gamma′-Co4N, uniaxial strain ε = +2% along [001]
functional: GGA-PBEsol
density of states N(E) averaged over approximately E_F ± 0.2 eV: 1.349 states/eV per atom
spin polarization ratio near the Fermi energy: -78.76 %
maximum site-projected spin moment: 1.905 μB
magnetocrystalline anisotropy energy (MAE, easy axis positive): -0.012 meV per atom
magnetocrystalline anisotropy constant K (K > 0 for an easy axis): -0.198 MJ/m³
m_L (most magnetic element): 0.064 μB
experimental value: Co4N (Pm-3m): ordered moment 1.75 μB (film, for Co, 17 K, polarised neutron reflectivity at 0.5 T)